Simulation summary

Task: estimate the PET-OMat-S (machine-learned potential) result for TaMnCoRh in I-4m2 (remark: doubtful: it relaxed to a cell whose proportions differ from the given one's by over 8%).
Answer: volume 14.1 Å3/atom

Task: estimate the PBEsol+DMFT result for VMo3S7Se in P3m1 (on the lattice of NbMo3S7Se).
Answer: maximum long-time d-shell magnetic moment in the paramagnetic phase 0.519 Bohr magnetons, max. instantaneous d moment 1.821 Bohr magnetons and mass enhancement factor 1.501

Q: What does HSE06 give for Pt3Al5 in Cmmm?
A: The N(E) within ~0.2 eV of EF is 0.209 states/eV per atom.

Task: estimate the TPSS result for Zr2MoSi2 in P4/mbm (+5.4% shear strain between [110] and [001]).
Answer: N(E) within ~0.2 eV of EF 0.367 states/eV per atom

Q: What does r2SCAN give for B11 TiAu (-1% biaxial strain in the (001) plane)?
A: The N(E) within ~0.2 eV of EF is 0.477 states/eV per atom, the average band velocity magnitude at EF is 4.350 10⁵ m/s, the E(ε) − E(0) is 1.728 meV/atom and the average in-plane normal stress (+ tensile, − compressive) is -1.608 GPa.

Q: What does HSE06 give for SnSTe in R-3m (remark: doubtful: it includes the strain energy of another functional's geometry)?
A: The ΔHf is -0.17 eV/atom.

Task: estimate the optB86b-vdW result for Hf5CrN6 in C2/m (remark: not the ground state).
Answer: N(E) within ~0.4 eV of EF 0.516 states/eV per atom and highest spin magnetic moment among all atomic sites 0.000 Bohr magnetons

Q: What does PBEsol give for Bi2Os2O7 pyrochlore?
A: The volume is 12.5 Å3/atom.

Q: What does HSE06 give for CsRbCaFeH6 in P3m1?
A: The ΔHf is -0.24 eV/atom.

Q: What does PBEsol give for C15 NbCr2 (at 1.5 GPa)?
A: The N(E) within ~0.2 eV of EF is 1.168 states/eV per atom.

Q: What does LDA give for CsReCl6 in R-3m (at 1 GPa)?
A: The net magnetization is 0.25 Bohr magnetons per atom.

Task: estimate the N12 result for CaY2Pt3 in P4/mmm (on the lattice of CaSc2Pt3).
Answer: N(E) within ~0.2 eV of EF 0.438 states/eV per atom

Task: estimate the r2SCAN result for Li4OBr2 in I4/mmm (+2% biaxial strain in the (110) plane, other dimensions held) (remark: doubtful: the differences between the cells may be largely numerical noise or rounding).
Answer: E(ε) − E(0) 2.529 meV/atom

Task: estimate the PET-OMAD-S (machine-learned potential) result for NaHg in R-3m.
Answer: volume 24.9 Å3/atom
In the lab, NaHg (Cmcm) shows a volume of 25.26 Å³/atom (diffraction).

Q: What does SOGGA give for AlGaO3 in C2/c (+1.6% biaxial strain in the (001) plane, other dimensions held)?
A: The harmonic mean of the directional hole effective masses is 2.028 m_0.

Q: What does r2SCAN+D4 give for hexagonal mercury monoxide (-0.75% biaxial strain in the (10-10) plane)?
A: The me* is 1.78 m_0.